DFT results

crystal  space group  experiment  method  enthalpy of formation [eV/atom]
Al₂Pd₅Y  I4/mmm  -  r²SCAN  -0.96
AuRb  Fm3̄m  -  r²SCAN  -0.25
LiTh2CCl2  P-3m1  -  r²SCAN  -1.43
RhZn₂  Pnma  -  r²SCAN  -0.42
CuSb₂Se₄  P3m1  -  PBE  -0.19
Ba₂Bi₂Mg  Ibam  -  r2SCAN+rVV10  -1.02
cubic BaBiO₃  Fm3̄m  -  r²SCAN  -1.97
BaCa3Au4  P4/mmm  -  PBE  -0.76
γ-GaSe  R3m  GaSe (P-6m2): formation enthalpy -159 kJ/mol (298 K)  r2SCAN+D4  -0.68
Pd₇Y₆  R3̄  -  r²SCAN  -0.90
Rb3MgH5  P4/mmm  -  r²SCAN  -0.31
AsI₂Lu₂  R3̄m  -  optB86b-vdW  -1.40
Cu₃S₂Tl  P3̄m1  Cu3S2Tl (C2/m): formation enthalpy -145.8 kJ/mol (298 K, EMF)  r2SCAN+rVV10  -0.24
LiSe₅Zr₄  R3m  -  r²SCAN  -1.54
AcB₂Ru₂  Fddd  -  r²SCAN  -0.53
As₂K₂MgO₇  P4̄2₁m  -  r²SCAN  -1.96
ZrNiH  Cmcm  -  r2SCAN+rVV10  -0.47
TlCu3Se2  C2/m  -  r2SCAN+rVV10  -0.24
Ge₃Nb₂Ti₃  C2/m  -  r²SCAN  -0.66
AsOYZn  P4/nmm  -  r2SCAN+rVV10  -2.06
WP2  C2/m  -  r²SCAN  -0.38
ThTaN3  Pm-3m  -  r²SCAN  -1.49
Pt₆Y₃Zr₇  P6̄2m  -  r²SCAN  -0.94
Ruddlesden-Popper CdCl₄Cs₂  -  formation enthalpy -1326 kJ/mol (powder, 298.1 K, solution calorimetry)  r²SCAN  -1.95